Simulation summary

| compound | space group | system | functional | remark | result | expt. |
|---|---|---|---|---|---|---|
| SnZrO3 | Pm-3m | - | DFT-PBEsol | - | C44 57.77 GPa; Poisson's ratio (Hill) 0.303; longitudinal sound velocity vl (polycrystalline) 6.708 km/s; speed of sound (shear waves, polycrystal) 3.563 km/s; Debye temperature derived from elastic moduli 491.1 K | - |
| Ge5Sn | I-4m2 | uniaxial strain ε = +0.75% along [001] | CHGNet 0.3.0 (machine-learned potential) | doubtful: it relaxed to a cell whose proportions differ from the given one's by over 8% | V/N 26 Å³/atom | - |
| zinc-blende ZnSe | F-43m | -1.5% biaxial strain in the (110) plane | DFT-PBEsol | - | V/N 22 Å³/atom | unstrained ZnSe (F-43m): volume 22.55 Å³/atom (diffraction) |
| TiVSi4 | Amm2 | -1.2% biaxial strain in the (010) plane | DFT-PBEsol | - | E_strained − E_unstrained 3.186 meV/atom; mean in-plane stress σ∥ (positive = tensile) -3.199 GPa | - |
| SiSn | Fm-3m | - | DFT-PBEsol | - | structural energy difference relative to the Pmma form -57.97 meV/atom | - |
| ordered Ga0.75Al0.25N | Cm | uniaxial strain ε = +2.4% along [001] | HSE06@PBE | - | calculated smallest direct gap 3.573 eV | Ga0.75Al0.25N (alloy, P63mc): band gap 3.95 eV (film, 106 nm, 300 K, spectroscopic ellipsometry) |
| Zr3Ta3Mo2Si4 | Amm2 | +2.4% [100]/[001] shear strain | DFT (r2SCAN) | - | density of states N(E) averaged over approximately EF ± 0.4 eV 0.602 states/eV per atom; E_strained − E_unstrained 4.302 meV/atom; shear component of the stress tensor 3.440 GPa | - |
| ReSSe | P-1 | -2% isotropic strain within the (001) plane | DFT (LDA) | - | electron effective mass 1.18 mₑ | - |
| MnFeCoSi | I-4 | - | DFT-PBE | - | formation energy from the elements -0.2 eV atom⁻¹ | - |
| Na2HgO2 | I4/mmm | - | HSE06@PBE | - | calculated Eg 3.2 eV | - |
| ordered Ga0.625Al0.375N | Cm | uniaxial strain ε = +1% along [001] | DFT-PBE | - | calculated Eg 2.6 eV | - |
| TaNbO5 | P21/m | +0.8% isotropic strain within the (001) plane | HSE06@PBE | - | calculated smallest direct gap 4.856 eV | - |
| Ga2AlNP2 | Imm2 | - | SevenNet-0 (machine-learned potential) | - | V/N 17 Å³/atom | - |
| ordered In0.75Ga0.25P | R3m | - | DFT-PBEsol | - | calculated smallest direct gap 0.488 eV | In0.75Ga0.25P (P63mc): band gap 1.6 eV (nanostructure, 10 K, photoluminescence assigned to band-to-band emission) |
| YInGa6N8 | C2/m | - | SevenNet-0 (machine-learned potential) | without LO-TO splitting | maximum zone-center phonon frequency (no LO-TO splitting) 634 cm⁻¹ | - |
| ordered W0.5Mo0.5Si2 | P4/mmm | uniaxial strain ε = +2% along [110] | DFT-PBE | - | V/N 14 Å³/atom | - |
| ordered Mg0.2Zn0.8O | I-4m2 | 5 GPa | DFT (r2SCAN) | - | relative change in volume ΔV/V0 -3.145 % | - |
| Hf2IrAgSn2 | R3m | +1.6% uniaxial strain along [1-100], other dimensions held | SCAN | doubtful | electron effective mass 0.44 mₑ | - |
| potassium yttrium tetrafluoride | R-3m | +3% [0001]/[1-100] shear strain | DFT-PBE | - | min. optical phonon freq. at Γ (imag. as negative) 84.60 cm⁻¹ | - |
| NaLaHf2O6 | P4/mmm | - | MACE-MPA-0 (machine-learned potential) | - | formation energy from the elements -3.4 eV atom⁻¹ | - |
| ordered Sc0.5In0.5N | R-3m | -0.8% isotropic strain within the (0001) plane | PET-OMat-S (machine-learned potential) | - | E_strained − E_unstrained 1.962 meV/atom; mean in-plane stress σ∥ (positive = tensile) -3.233 GPa | - |
| VCo3N | Pm-3m | +0.5% isotropic strain within the (001) plane | DFT-PBE | - | magnetic moment per atom 1.0 Bohr magnetons per atom | - |
| MnCoNi6 | P4/mmm | - | MACE-MPA-0 (machine-learned potential) | - | formation energy from the elements 0.0 eV atom⁻¹ | - |
| Sr2TiRuO6 | I4/m | - | optB86b-vdW | - | calculated Eg 0.0 eV | - |
| ordered Hf0.75Zr0.25O2 | P1 | - | LDA+U | - | electron effective mass 1.47 mₑ | - |
| Fe3Co2Pt | P2/m | +1.5% isotropic strain within the (001) plane | revTPSS | - | density of states N(E) averaged over approximately EF ± 0.2 eV 0.671 states/eV per atom; degree of spin polarisation around EF -51.65 %; largest atomic spin magnetic moment 2.818 μ_B | - |
| ordered Mg0.125Zn0.875O | R3m | -0.5% isotropic strain within the (10-10) plane | DFT-PBE | - | calculated smallest direct gap 0.781 eV | - |
| NiCu | Pm-3m | - | MACE-MPA-0 (machine-learned potential) | - | structural energy difference relative to the P4/mmm form 46.53 meV/atom | - |
| HfMoSe2Te2 | - | 2D sheet | DFT-PBEsol | doubtful | E_vac − EF 5.1 eV | - |
| In2GaAlO6 | R3 | -2.25% uniaxial strain along [1-100], other dimensions held | DFT-PBEsol | - | E_strained − E_unstrained 6.476 meV/atom; longitudinal stress in uniaxial tension (+) or compression (−) -8.337 GPa | - |
| HfTa2W2C5 | Imm2 | uniaxial strain ε = -1.2% along [010] | DFT (r2SCAN) | - | maximum distance from W to its first-shell neighbors 2.222 Å; average Poisson strain 0.237 % | - |
| TiNbSi2 | P4/mmm | - | DFT (r2SCAN) | - | compression modulus 137 GPa | - |